Calculated properties

compound	symmetry	case	observed	functional	calculated Eg (direct) [eV]
Hf3S5Se	R3	2D sheet, 1-layer-thick film	bulk Hf3S5Se (alloy, P-3m1): band gap = 1.73 eV (300 K, optical absorption edge)	HSE06@PBE	2.727
rutile germanium oxide(110) surface	-	slab thickness = 6.3 Å	bulk GeO2 (rutile, P42/mnm): band gap = 4.68 eV	LDA	1.667
RbBr	Pm-3m	(110) surface, 11.2 Å film	bulk RbBr (rocksalt, Fm-3m): band gap = 7.4 eV	HSE06@PBE	4.927
2H-WSSe	P63mc	-	WSSe (alloy, P63/mmc): optical gap = 1.77 eV (1 layer, micro-photoluminescence peak)	PBE+D3(BJ)	1.721